## Y2ScInN4 [P2/m]
HSE06 results
calculated direct band gap: 1.845 eV

## HfSiC2 [P3m1]
MACE-MPA-0 (machine-learned potential) results
cell volume per atom: 13.2 Å3/atom

## MoCo2B4 [Immm]
PBE results
cell volume per atom: 8.2 Å3/atom
expt.: volume = 8.34 Å³/atom (diffraction)

## GeHfO3 [Amm2]
MACE-MPA-0 (machine-learned potential) results
min. optical phonon freq. at Γ (imag. as negative): -239.3 cm-1

## MgSnSSe [R3m]
PBE results
enthalpy of formation: -0.81 eV per atom

## B2 CuZr, +1.6% [110] uniaxial strain, lateral dimensions fixed
MACE-MPA-0 (machine-learned potential) results
ΔE vs. the undeformed cell: 2.232 meV/atom
uniaxial stress (tension positive): 2.519 GPa

## CsCuO2 [Cmcm]
PBEsol results
remark: doubtful
directionally averaged hole effective mass (harmonic mean): 3.649 m₀

## Pb3Si5C4Ge4 [Pm]
PET-OMat-S (machine-learned potential) results
Hill-averaged shear modulus G_H: 29.07 GPa
Young's modulus (Voigt–Reuss–Hill average): 76.35 GPa